Simulation summary

monoclinic In3Se2S [Cm, No. 8], atomically thin sheet, 1L
functional: rev-vdW-DF2
calculated E_gap: 1.55 eV

orthorhombic RhPtO4(010) surface [Cmmm, No. 65], t_film = 6.4 Å
functional: PBE
remark: doubtful: it includes the strain energy of another functional's geometry
E_surf: 0.95 J m-2

MgCdHgTe3 [Imm2], (010) surface, 9.2 Å film
functional: HSE06@PBE
ionization potential: 5.73 eV

2H-WTe2 [P63/mmc], sheet, 3 layers
functional: optB88-vdW
CBM effective mass: 0.46 m0

monoclinic Cd2ZnCl6 [C2/m, No. 12], atomically thin sheet, number of layers: 2
functional: PBE+D3(BJ)
mean distance to the closest neighbouring atom: 2.524 Å
z_max − z_min of the atomic positions: 8.756 Å
mean interlayer d-spacing: 5.896 Å

Cu3SbSe4 [I-42m], (100) surface, 14.3 Å film
functional: MACE-MPA-0 (machine-learned potential)
E_surf: 0.47 J m-2

monoclinic ordered Cd0.8Zn0.2Se0.2S0.8 [Cm, No. 8]
functional: Stillinger-Weber (force field)
polycrystalline transverse sound velocity: 2.673 km s⁻¹
elastic Debye temperature θ_D: 305.5 K

NiAl, (110)-oriented slab, ~14 Å thick, outermost Al replaced by Fe
functional: PBE
magnetization M: 0.52 Bohr magnetons per atom

hcp Y [P63/mmc], neutral Y vacancy, 36-atom cell, from the pure elements
functional: PBEsol
E_form: 1.95 eV

tetragonal WGeSi(110) surface [I4mm, No. 107], t_film = 6.9 Å
functional: PET-OMAD-S (machine-learned potential)
E_surf: 1.98 J m-2

dolomite-type MgB2SnO6, Si_{B} center, x_Si = 25%
functional: WC
remark: doubtful
total spin magnetic moment of the cell: 0.433 Bohr magnetons
maximum local spin moment: 0.068 Bohr magnetons

6R-TaSe2 [R3m, No. 160], atomically thin sheet, 1L
functional: r2SCAN
remark: doubtful: it includes the strain energy of another functional's geometry
formation energy: -0.88 eV per atom

WC-type NbN(11-20) surface, t_film = 5.9 Å
functional: rVV10
near-Fermi-level density of states (DOS, window half-width ≈ 0.2 eV): 0.626 states/eV per atom

wurtzite AlSb
functional: r2SCAN
formation energy: -0.25 eV per atom
experimental value: AlSb (F-43m): formation enthalpy -50.4 kJ/mol

trigonal ordered GeS1.4Se0.6 [P3m1, No. 156], Cl_{S} center (site 6 of 7), x_Cl = 14.3%
functional: LDA
near-Fermi-level density of states (DOS, window half-width ≈ 0.4 eV): 0.252 states/eV per atom

orthorhombic ordered GaP0.75As0.25 [Amm2, No. 38]
functional: PBEsol
formation energy: -0.38 eV per atom